First-principles data

With GLLB-SC, we obtain for MgPb2I6 (C2/m) (under uniaxial strain of -3% in the [010] direction) a calculated band gap of 3.9 eV. Calculations on ordered Sn0.125Ge0.25Si0.625 (P-42m) (under uniaxial strain of -1% in the [001] direction) with r²SCAN yield a mean transverse strain of 0.277 %. Calculations on PCl3 (P-1) with r2SCAN+D3(BJ) (remark: doubtful) yield a lattice constant a of 5.800 Å. Calculations on Pb2CdSnSe4 (R3m) (under uniaxial strain of +0.8% in the [0001] direction) with MACE-MPA-0 (machine-learned potential) (remark: without LO-TO splitting) yield a highest zone-center phonon of 165 cm⁻¹. With r²SCAN, we obtain for ScInS3 (P2_1/m) (remark: without LO-TO splitting) a highest zone-center phonon of 369 cm⁻¹. With GGA-PBEsol, we obtain for In2AlAsSb2 (I-4m2) (+4.5% biaxial strain in the (001) plane) a lowest optical phonon at the zone centre (negative if imaginary) of 47.98 cm⁻¹, a mean lattice thermal conductivity at 300 K of 10.87 W/(m K), a lattice thermal conductivity across the c axis at 300 K of 12.42 W/(m K) and a mean lattice thermal conductivity at 300 K with a single isotope of each element of 10.91 W/(m K). With r2SCAN+SOC, we obtain for Lu4N3 (I4/mmm) (with the lattice vectors of Y4N3) a calculated band gap of 0.0 eV. Calculations on Pb3CdSeTe3 (Amm2) with GGA-PBEsol (remark: without LO-TO splitting) yield a highest zone-center phonon of 138 cm⁻¹. Calculations on In2Ga2BAs5 (I-4m2) with r²SCAN yield a lattice constant a of 3.968 Å, a lattice constant c of 29.11 Å, a density of 5.466 g/cm³, a mean distance to the nearest neighbour of 2.416 Å, a shortest distance from In to its first shell of neighbours of 2.589 Å and a longest distance from In to its first shell of neighbours of 2.600 Å. Calculations on ordered Mg0.75Cd0.25Te (P-43m) with M11 yield a calculated band gap of 7.0 eV. Experimentally, Mg0.75Cd0.25Te (alloy, F-43m) has a band gap of 2.8 eV (film). With mTASK, we obtain for Cd2Si2AsP3 (C2) (with the lattice vectors of Cd2Ge2AsP3) a calculated band gap of 2.5 eV. With r2SCAN+D3(BJ)-ATM, we obtain for BaAlInSe2Te2 (Ama2) a formation energy of -1.2 eV per atom. Calculations on La2CuZnAl6 (P4mm) with r²SCAN yield a density of 4.741 g/cm³, a mean distance to the nearest neighbour of 2.632 Å, a lattice constant a of 4.304 Å and a lattice constant c of 10.75 Å. With HSE06, we obtain for Sr2Au3Ge (R-3m) (-0.75% (0001) biaxial strain) a density of states within about 0.2 eV of the Fermi level of 0.406 states/eV per atom, an energy relative to the unstrained cell of 0.660 meV/atom and a mean in-plane stress, positive in tension of -0.586 GPa. With HSE06, we obtain for Fe3PbSn2 (P6/mmm) (remark: not the ground state) a calculated band gap of 0.0 eV. Calculations on RbTlPdF3Br (Pm) (+2% equibiaxial strain in (001), other strain components zero) with GW (G0W0@HSE06) yield a calculated smallest direct gap of 4.954 eV.